K$_2$TcI$_6$ (potassium hexaiodotechnetate) in No. 225, double counting: following, kelvin: 600
functional: PBEsol+DMFT at 600 K, paramagnetic
largest persistent on-site moment along one axis in the paramagnetic DMFT solution: 2.9 μB
largest DMFT instantaneous local moment m$_{inst}$ along the spin quantisation axis: 3.13 μB

CdBr$_2$ (cadmium(II) bromide) in No. 58
functional: r²SCAN
V/N: 29.5 Å³/atom

KCuTe in No. 187
functional: r²SCAN
net magnetic moment μ: 0.00 μB per atom

vacancy-ordered double perovskite cesium hexaiodoplatinate
functional: HSEsol
calculated lowest direct bandgap: 1.28 eV
calculated band gap with SOC: 1.13 eV
mass per unit volume: 5.55 g/cm³
energy relative to competing phases: -70 meV/atom
observed: band gap = 1.3 eV (powder, experimental gap), optical gap = 1.3 eV (powder, UV-vis-NIR with integrating sphere)